DFT results

[r2SCAN+rVV10] BiMn₃Na₃P₂ (space group P4/nmm): crystallographic density Dx = 4.49 g/cm³, decomposition energy ΔEd (compound minus competing phases) = 36 meV atom⁻¹, cohesion energy = 3.15 eV/atom
[the RPA on formation and cohesion (on PBEsol's orbitals)] Cu₃TlS₈ (space group R3̄): energy of formation from the elements within the RPA = -0.13 eV/atom, RPA atomization energy per atom = 2.90 eV/atom
[r²SCAN] Mn₃Sc₂Si (space group P6₃/mmc): mean atomic volume = 16.1 Å^3/atom
[HSE] La₄O₄Se₃ (space group Amm2): calculated Eg = 2.22 eV [experiment: band gap 1.89 eV (diffuse reflectance)]
[r²SCAN] Zr2Ni3Be14 (space group R-3m): enthalpy of formation = -0.33 eV/atom
[a study of an altermagnet's splitting in HSE06 (with r2SCAN+U's k-mesh correction)] Co₄ZnO₅ (space group I4̄) (remark: from a coarse k-mesh): HSE06 mean altermagnetic band splitting = 0.022 eV
[r²SCAN] Al₄Ir₂Mn (space group Immm): mean atomic volume = 14.8 Å^3/atom
[r2SCAN+U] MgF₂ (space group Pnma), NM calculation: calculated Eg = 7.89 eV [experiment: MgF2 (P42/mnm): band gap 12.2 eV]
[r2SCAN+U] RbFeO₈S₂ (space group P2/m): maximum on-site magnetic moment = 3.41 μB, magnetization = 0.00 T, energy of the lowest non-ferromagnetic order relative to the ferromagnetic state = -4 meV per magnetic atom
[GGA-PBE] Heusler GaMnCo₂: net magnetic moment μ = 1.03 Bohr magnetons per atom [experiment: saturation moment per atom 0.975 μB (L2_1 full Heusler, single crystal, 50 K, vibrating sample magnetometry)]
[r2SCAN+D4] TeOF₂ (space group Pca2₁): mean atomic volume = 16.2 Å^3/atom [experiment: TeOF2 (P21): volume 15.07 Å³/atom (diffraction)]
[r2SCAN+U] calcium ferrite-type TiCrNaO₄: enthalpy of formation = -2.73 eV/atom